First-principles data

Formula	Space group	Functional	Remark	Result	measured
InGaSb<sub>2</sub>	Cm	LAK	doubtful: it includes the strain energy of another functional's geometry	formation energy -0.28 eV per atom	-
sulfur (S)	P3<sub>1</sub>21	PBE+D3(BJ)	-	volume 23.8 Å³ per atom	S (Fddd): volume 26.15 Å³/atom (293 K, diffraction)